First-principles data

Within MACE-MPA-0 (machine-learned potential), ZrGe3O8 (C2/m) is found to have a V/N of 11 Å^3/atom. TiCoPtAl (Pmma) was studied in SevenNet-0 (machine-learned potential), where its V/N equals 14 Å^3/atom. Within DFT (PBEsol), CoN (P63mc) is found to have a V/N of 9 Å^3/atom. Within DFT (PBEsol), NbAu3S3Se (R3m) is found to have a V/N of 25 Å^3/atom. Within DFT (PBEsol), Cd6S2Se3Te (Pm) is found to have a V/N of 28 Å^3/atom. Within DFT-LDA, ordered GeS0.5Se0.5 (Pmn21) (remark: doubtful: it relaxed to a cell whose proportions differ from the given one's by over 8%) is found to have a V/N of 20 Å^3/atom. Within r2SCAN meta-GGA, Cu3Ag5 (Amm2) is found to have a V/N of 15 Å^3/atom. Ni4AgPt3 (P2/m) was studied in PET-OMat-S (machine-learned potential), where its V/N equals 14 Å^3/atom. Within PET-MAD-S 1.6 (machine-learned potential), Sn2Ni2Pd7Sb (P-3m1) (at 8 GPa) is found to have a V/N of 15 Å^3/atom. Within EAM (force field), Pd3Ni (P4/nmm) is found to have a V/N of 14 Å^3/atom. Within DFT (PBEsol), C15 Ru2Np is found to have a V/N of 17 Å^3/atom. Measurements on it find a volume of 17.20 Å³/atom (diffraction). CuMgBa (P4/nmm) was studied in r2SCAN meta-GGA, where its V/N equals 30 Å^3/atom. Within PET-OMat-S (machine-learned potential), SnGe2SeTe2 (Cm) is found to have a V/N of 29 Å^3/atom. Within r²SCAN+D3(BJ)-ATM+SOC, BaCa2Sn (Cmcm) (+1.6% biaxial strain in the (001) plane) is found to have a V/N of 39 Å^3/atom. Fe2YLaCSi2 (Cm) was studied in PET-OMat-S (machine-learned potential), where its V/N equals 17 Å^3/atom. Within mBEEF, HgAsSb (P3m1) (-1% biaxial strain in the (0001) plane) is found to have a V/N of 26 Å^3/atom. NpF3 (P63/m) was studied in HSE06 hybrid DFT, where its V/N equals 16 Å^3/atom. D019 Co3W (+1.2% biaxial strain in the (0001) plane) was studied in DFT (PBEsol), where its V/N equals 11 Å^3/atom. When unstrained Co3W (P63/mmc) is measured, the volume is 11.69 Å³/atom (diffraction). Within HSE06 hybrid DFT, Cu3NbV2 (P4/mmm) is found to have a V/N of 13 Å^3/atom. Within DFT (PBEsol), AlKSe2 (I4/mcm) (-2.4% biaxial strain in the (001) plane) is found to have a V/N of 24 Å^3/atom. Within r2SCAN meta-GGA, CaSiF6 (R-3) (-2% uniaxial strain along [0001]) (remark: doubtful: the pseudopotential, basis or grid may have caused an error) is found to have a V/N of 13 Å^3/atom. Within PET-MAD-S 1.6 (machine-learned potential), D022 Ni3Nb (+1.5% biaxial strain in the (001) plane) is found to have a V/N of 12 Å^3/atom. Measurements on unstrained Ni3Nb (I4/mmm) find a volume of 12.14 Å³/atom (diffraction). Within SevenNet-0 (machine-learned potential), TaZrLu2N4 (P2/m) is found to have a V/N of 12 Å^3/atom. beta-Ta2N (+1.2% uniaxial strain along [1-100]) was studied in r2SCAN meta-GGA, where its V/N equals 13 Å^3/atom.